Calculated properties

1. Ca3Si2As4 [P21/c]: DFT-r2SCAN volume 23.8 Å³/atom [experiment: volume 23.92 Å³/atom (diffraction)]
2. tetragonal ZnLiKS2 [I-4m2]: DFT-r2SCAN volume 20.5 Å³/atom
3. alpha-Sr3P2O8: DFT-r2SCAN volume 12.8 Å³/atom [experiment: volume 12.76 Å³/atom (300 K, diffraction)]
4. monoclinic SnBa4S5 [Cm]: r2SCAN+rVV10 volume 31.2 Å³/atom
5. W2N3 [Cm]: DFT-r2SCAN volume 10.9 Å³/atom
6. orthorhombic GaY2P [Cmcm]: DFT-r2SCAN volume 23.6 Å³/atom
7. orthorhombic Ag4Sb2O5 [Pnna]: DFT-r2SCAN volume 16.4 Å³/atom
8. monoclinic NbMg2N3 [C2/c]: DFT-r2SCAN volume 12.3 Å³/atom